Calculations on CdMn2ZnTe4 in #6 with MACE-MPA-0 (machine-learned potential) (remark: without LO-TO splitting) yield a top zone-centre optical mode of 179 cm-1.
With r2SCAN+D3(BJ), we obtain for In2GaAlSb4 in #25 (remark: without LO-TO splitting) a top zone-centre optical mode of 309 cm-1.
Calculations on CaF2-type NiSi2 (uniaxially strained by -1.2% along [001]) with DFT-PBE (remark: without LO-TO splitting) yield a top zone-centre optical mode of 326 cm-1.
Calculations on rock-salt AlSb with optB88-vdW (remark: without LO-TO splitting) yield a top zone-centre optical mode of 125 cm-1. Measurements on AlSb (F-43m) find a highest zone-centre phonon of 319 cm⁻¹ (infrared reststrahlen reflectivity).
With MACE-MPA-0 (machine-learned potential), we obtain for AgGaHf2O6 in P4/mmm (remark: without LO-TO splitting) a top zone-centre optical mode of 753 cm-1.
With CHGNet 0.3.0 (machine-learned potential), we obtain for C in Fd-3m (remark: without LO-TO splitting) a top zone-centre optical mode of 985 cm-1. When it is measured, the highest zone-centre phonon is 1332 cm⁻¹ (diamond, single crystal, Raman).
With DFT-PBEsol, we obtain for InGaAl2P4 in #160 (remark: without LO-TO splitting) a top zone-centre optical mode of 456 cm-1.
Calculations on V2TaNbO8 in #21 with SevenNet-0 (machine-learned potential) (remark: without LO-TO splitting) yield a top zone-centre optical mode of 811 cm-1.